First-principles data

| Compound | Space group | System | Theory | Remark | Result | observed |
|---|---|---|---|---|---|---|
| 3R-MoSe2 | R3m | +1.2% biaxial strain in the (0001) plane | r²SCAN+rVV10 | - | volume 21.1 Å³ per atom | - |
| InSn | P4/mmm, tetragonal | [100] axis strained uniaxially by -1% | r2SCAN | doubtful: the k-mesh, or the interpolation on it, may be too coarse | lowest optical phonon at the zone centre (negative if imaginary) -28.56 cm⁻¹ | - |
| KHCl2 | R-3m, rhombohedral | - | r2SCAN | - | lowest optical phonon at the zone centre (negative if imaginary) 84.87 cm⁻¹; mean electronic relative permittivity 2.063; long-wavelength refractive index (mean over directions) 1.437; birefringence (extraordinary less ordinary index) 0.179 | - |
| LuScTe2BrCl | Pmm2, orthorhombic | +3% (001) biaxial strain | PET-OMAD-S+D3(BJ) (machine-learned potential) | - | energy relative to the unstrained cell 14.51 meV/atom; mean in-plane stress, positive in tension 2.554 GPa | - |
| BiSI (bismuth sulfoiodide) | P3m1, trigonal | - | SevenNet-0+D3(BJ) (machine-learned potential) | - | lowest optical phonon at the zone centre (negative if imaginary) 54.81 cm⁻¹ | - |
| Na2BrI | R-3m, rhombohedral | - | optB88-vdW | without LO-TO splitting | top optical phonon 192 cm⁻¹ | - |
| Na3SbS2Se2 | Fmm2, orthorhombic | - | PBEsol | - | mean electron mass 0.67 electron masses | - |
| Ca6InGaO2 | Fm-3m, cubic | - | PBEsol | - | volume 21.8 Å³ per atom | - |
| LaZrAs2 | R-3m, rhombohedral | - | PBEsol | - | bulk modulus 98 GPa | - |
| ZrTe2 | R-3m | +1.2% uniaxial strain along [11-20] | vdW-DF3-opt2 | - | theoretical band gap 0.00 eV | - |
| K2SCl4I2 | I4/m, tetragonal | - | PBEsol | - | shear modulus (Hill average) 4.84 GPa; Young's modulus (Hill average) 12.85 GPa; elastic constant C11 20.24 GPa; elastic constant C12 6.30 GPa; elastic constant C13 10.75 GPa; elastic constant C33 15.46 GPa | - |
| In2PdNi | P4/mmm | on the lattice of Mg2PdNi | vdW-DF2 | doubtful: it relaxed to a cell whose proportions differ from the given one's by over 8% | theoretical band gap 0.00 eV | - |
| Ag2CdSnSe4 | I-42m | - | PBEsol | - | theoretical band gap 0.00 eV | - |
| CaSnTe2 | P4/mmm, tetragonal | - | PBEsol | - | elastic constant C33 115.5 GPa; elastic constant C44 12.67 GPa; Poisson's ratio (Hill average) 0.265; longitudinal speed of sound in a polycrystal 3.752 km/s; transverse speed of sound in a polycrystal 2.120 km/s; elastic Debye temperature 222.7 K | - |
| LaYMn2Os2P4 | C222, orthorhombic | - | MACE-MPA-0 (machine-learned potential) | - | bulk modulus 115 GPa | - |
| B4P3Sb | P3m1 | +1% uniaxial strain along [1-100], other dimensions held | BEEF-vdW | doubtful: the smearing may have much effect on the result | lowest optical phonon at the zone centre (negative if imaginary) 106.0 cm⁻¹ | - |
| Li2GaAlSe4 | I-42m | - | PET-OMAD-S+D3(BJ) (machine-learned potential) | - | lowest optical phonon at the zone centre (negative if imaginary) 72.32 cm⁻¹ | - |
| HfTeS4 | C2/m, monoclinic | - | r²SCAN+D3(BJ) | - | volume 23.6 Å³ per atom | - |
| TiSn3S3Se5 | P3m1 | - | HSE03 | - | theoretical smallest direct gap 0.957 eV | - |
| ScInGaN3 | P3m1, trigonal | [0001] axis strained uniaxially by +1.5% | HSE06 | - | theoretical smallest direct gap 2.737 eV | - |
| BeCdGe2P4 | I-4, tetragonal | - | HSE06 | - | energy of formation -0.21 eV per atom | - |
| Zn6Se5O | Pm | - | PBEsol | - | lowest optical phonon at the zone centre (negative if imaginary) -53.46 cm⁻¹ | - |
| La4NiGa3 | Pmm2, orthorhombic | - | r²SCAN+rVV10 | - | theoretical band gap 0.00 eV | - |
| HfPt4 | I4/m, tetragonal | - | SevenNet-l3i5 (machine-learned potential) | - | shear modulus (Hill average) 66.97 GPa; Young's modulus (Hill average) 182.1 GPa; elastic constant C11 289.7 GPa; elastic constant C12 169.8 GPa; elastic constant C13 185.9 GPa; elastic constant C33 280.0 GPa | - |
| Ca2Rh3P | R-3m, rhombohedral | - | PET-OMAD-S (machine-learned potential) | - | lowest optical phonon at the zone centre (negative if imaginary) 91.61 cm⁻¹ | - |
| In2Ga3P2As3 | Imm2, orthorhombic | -2% (001) biaxial strain | r2SCAN | without LO-TO splitting | top optical phonon 361 cm⁻¹ | - |
| Mg2ZnO3 | P4/nmm | - | PET-OMat-S (machine-learned potential) | - | mean lattice thermal conductivity at 300 K 9.260 W/(m K); lattice thermal conductivity across the c axis at 300 K 9.826 W/(m K); lattice thermal conductivity along the c axis at 300 K 8.128 W/(m K); mean lattice thermal conductivity at 300 K with a single isotope of each element 9.457 W/(m K) | - |
| orthorhombic tridymite (silica) | C2221, orthorhombic | - | r2SCAN | - | lowest optical phonon at the zone centre (negative if imaginary) 51.47 cm⁻¹ | - |
| KNa2BiO4 | I-42m, tetragonal | - | PBEsol | - | energy of formation -1.35 eV per atom | - |
| Ni2Cu2Ge | P-3m1, trigonal | - | SevenNet-0 (machine-learned potential) | without LO-TO splitting | top optical phonon 278 cm⁻¹ | - |
| WP2 | Cmc21 | +1% biaxial strain in the (001) plane | HSE06 | - | volume 14.7 Å³ per atom | unstrained WP2 (Cmc21): volume 14.64 Å³/atom (diffraction) |
| CaIrZn | Imma, orthorhombic | - | PBEsol | - | resistivity at 300 K 59.4 μΩ cm | - |